Simulation summary

[r2SCAN+rVV10] rhombohedral ZnSnAs2 (R3m, #160): D(E) averaged from about 0.2 eV below to about 0.2 eV above E_F = 0.037 states/eV per atom
[rSCAN] hexagonal ZrAuGa (P63mc, #186): cell volume per atom = 19 Å³ per atom
[Stillinger-Weber (force field)] rhombohedral ordered ZnSe0.2Te0.8 (R3m, #160): bulk modulus B_0 = 61 GPa
[PET-OMAD-S (machine-learned potential)] tetragonal BaRuIrAs2 (I-4m2, #119): Voigt–Reuss–Hill shear modulus = 41.22 GPa, isotropic Young's modulus in the Voigt–Reuss–Hill (VRH) scheme = 106.1 GPa, elastic stiffness c11 = 175.0 GPa, elastic stiffness c12 = 66.01 GPa, elastic stiffness c13 = 55.31 GPa, elastic stiffness c33 = 90.14 GPa
[MACE-MPA-0 (machine-learned potential)] monoclinic Mg2Cd4S3Se3 (Cm, #8): min. optical phonon freq. at Γ (imag. as negative) = 41.60 cm⁻¹
[EAM (force field)] trigonal AgCu3Pt2 (P3m1, #156): cell volume per atom = 13 Å³ per atom
[PBEsol] tetragonal LuOs2Si2 (I4/mmm, #139): cell volume per atom = 16 Å³ per atom
[PBEsol] orthorhombic KNbO3, under biaxial strain of +1.6% in the (010) plane (remark: without LO-TO splitting): highest phonon wavenumber at q = 0 (without LO–TO splitting) = 583 cm⁻¹; vs measured: unstrained KNbO3 (orthorhombic perovskite, Amm2): highest zone-centre phonon 600 cm⁻¹ (ceramic, 300 K, Raman)
[PET-OMat-S (machine-learned potential)] tetragonal HfTi2Ru (P4/mmm, #123) (remark: without LO-TO splitting): highest phonon wavenumber at q = 0 (without LO–TO splitting) = 285 cm⁻¹
[r2SCAN] η-Mn3N2, under biaxial strain of +1.5% in the (001) plane: net spin moment = 0.0 Bohr magnetons per atom
[Stillinger-Weber (force field)] ZnS (P3m1), -1% biaxial strain in the (10-10) plane: min. optical phonon freq. at Γ (imag. as negative) = 31.87 cm⁻¹
[SOGGA11] MgHgS2 (Pmc21): formation energy per atom = -0.7 eV/atom
[MACE-MPA-0 (machine-learned potential)] HfRhCuSi2 (I-4m2) (remark: without LO-TO splitting): highest phonon wavenumber at q = 0 (without LO–TO splitting) = 475 cm⁻¹
[PET-OMat-S (machine-learned potential)] wurtzite BP (P63mc), -1.6% uniaxial strain along [11-20]: min. optical phonon freq. at Γ (imag. as negative) = 210.8 cm⁻¹
[SevenNet-l3i5 (machine-learned potential)] tetragonal CaWO4, under uniaxial strain of -3% in the [001] direction (remark: without LO-TO splitting): highest phonon wavenumber at q = 0 (without LO–TO splitting) = 851 cm⁻¹; vs measured: unstrained CaWO4 (scheelite, I41/a): highest zone-centre phonon 912 cm⁻¹ (single crystal, Raman, Ag mode)
[HSE06] SrLaCu2P2 (P-3m1) (remark: doubtful: it includes the strain energy of another functional's geometry): formation energy per atom = -1.0 eV/atom